First-principles data

* LiAuTe (Cmcm): PET-OMat-S (machine-learned potential) (remark: doubtful) B0 40 GPa
* TaMoRu2Co2 (Imm2): PET-OMat-S (machine-learned potential) formation energy from the elements 0.0 eV per atom
* SnSiGe2 (R3m), +0.8% biaxial strain in the (0001) plane: GFN1-xTB (tight binding) strain-induced change in total energy 1.090 meV per atom, average in-plane stress (tensile positive) 0.933 GPa
* Cu2O (Pn-3m), +3% [111] uniaxial strain: rigid-ion Morse (force field) (remark: without LO-TO splitting) top zone-centre optical mode 702 cm⁻¹; vs expt.: unstrained Cu2O (cuprite, Pn-3m): highest zone-centre phonon 605 cm⁻¹ (single crystal, infrared reflectance with Kramers-Kronig transformation)
* orthorhombic Co2Si, ferromagnetic configuration: r2SCAN meta-GGA DOS within ~0.4 eV of EF 0.635 states/eV per atom, spin polarisation near the Fermi level -35.44 %, highest spin magnetic moment among all atomic sites 1.101 μB
* SnSi5C6 (Pm), +1.5% biaxial strain in (001), no Poisson relaxation: PBE0@PBE calculated smallest direct gap 2.708 eV
* zinc-blende NiO: DFT (PBEsol) V/N 11 Å3/atom; vs expt.: NiO (Fm-3m): volume 9.12 Å³/atom (diffraction)
* Pb2In2O5 (Ima2): HSE06 hybrid DFT calculated smallest direct gap 2.353 eV
* ordered Mg0.6Zn0.4Se (Immm): MACE-MPA-0 (machine-learned potential) formation energy from the elements -0.9 eV per atom
* pyrochlore Gd2Mo2O7: DFT (PBEsol) DOS within ~0.4 eV of EF 0.484 states/eV per atom, spin polarisation near the Fermi level 17.00 %, highest spin magnetic moment among all atomic sites 6.796 μB; vs expt.: ordered moment 5.7 μB (for Gd, 1.7 K, neutron powder diffraction)
* NbSe2 (P63/mmc), on the lattice of NbS2: PBE+D3(BJ) (remark: without LO-TO splitting) top zone-centre optical mode 345 cm⁻¹
* PtNiAlAs (Pmn2_1), ε_biax = +1.5% in the (001) plane: DFT (PBE) DOS within ~0.2 eV of EF 0.328 states/eV per atom, strain-induced change in total energy 3.450 meV per atom, average in-plane stress (tensile positive) 2.243 GPa